Simulation summary

Cs₂NaAlBr₆ in Fm-3m by r2SCAN -> lowest optical phonon at the zone centre (negative if imaginary) 29.49 cm⁻¹, mean electronic relative permittivity 3.043, long-wavelength refractive index (mean over directions) 1.745, birefringence (extraordinary less ordinary index) 0.000
ZnTe in P6₄22, +2.4% isotropic strain within the (11-20) plane by r2SCAN -> lowest optical phonon at the zone centre (negative if imaginary) 51.51 cm⁻¹
Fr2ZnF5 in P4/mmm, -2% uniaxial strain along [110] by r2SCAN -> lowest optical phonon at the zone centre (negative if imaginary) 42.92 cm⁻¹
zinc-blende ZnS, +1% [001] uniaxial strain by PBEsol -> lowest optical phonon at the zone centre (negative if imaginary) 278.7 cm⁻¹, mean electronic relative permittivity 6.066, long-wavelength refractive index (mean over directions) 2.463, birefringence (extraordinary less ordinary index) 0.011; vs lab value: unstrained ZnS (F-43m): refractive index = 2.1934 (polycrystal, at 10500 nm, 295 K); unstrained ZnS (wurtzite, P63mc): size of the birefringence = 0.004 (single crystal, at 1400 nm); unstrained ZnS (zincblende, F-43m): electronic permittivity = 5
VNIBr3 in P-1, on the lattice of VNICl3 by r²SCAN+D3(BJ) -> lowest optical phonon at the zone centre (negative if imaginary) 42.40 cm⁻¹
HfCo₂Au in P4/mmm by BEEF-vdW -> lowest optical phonon at the zone centre (negative if imaginary) 104.0 cm⁻¹
LaH₂I in P-3m1 by HSE06+D3 -> lowest optical phonon at the zone centre (negative if imaginary) 33.22 cm⁻¹
Sc₃Ru₂In₃ in P-62m by PET-MAD-S 1.6 (machine-learned potential) -> lowest optical phonon at the zone centre (negative if imaginary) 71.58 cm⁻¹